Calculated properties

Formula; Space group; Case; Theory; Remark; Result; experiment
monoclinic Ta4CN; C2/m, No. 12; -; PET-OMat-S (machine-learned potential); -; minimum optical phonon frequency ω_min at the Γ point (imaginary modes negative) 91.46 1/cm; -
monoclinic WF5 (tungsten pentafluoride); C2/c, No. 15; -; rVV10; without LO-TO splitting; top zone-centre optical mode 687 1/cm; WF5 (C2/m): highest zone-centre phonon = 751 cm⁻¹ (powder, 295 K, ATR infrared spectroscopy)
orthorhombic Hf4N; Cmmm, No. 65; -; TPSS; -; DOS within ~0.2 eV of E_F 0.474 states/eV per atom; -
hexagonal La2Cu2SbP; P-6m2, No. 187; lattice fixed to that of La2Pt2SbP; AM05; -; computed bandgap 0.00 eV; -
trigonal Ni2AuSn2; P3m1, No. 156; at a pressure of 3 GPa; r2SCAN; -; minimum optical phonon frequency ω_min at the Γ point (imaginary modes negative) 67.55 1/cm; -
Sc6AlGaSi4; C2/m; +1.6% biaxial strain in the (001) plane; PET-OMAD-S (machine-learned potential); -; minimum optical phonon frequency ω_min at the Γ point (imaginary modes negative) 89.29 1/cm; -
orthorhombic ZrZnInAl; Pmmm, No. 47; -; r2SCAN; -; cell volume per atom 18.3 Å³ per atom; -
rhombohedral La2ZnPtO6; R-3, No. 148; -; PBEsol; -; Debye temperature from elastic constants 356.7 K; -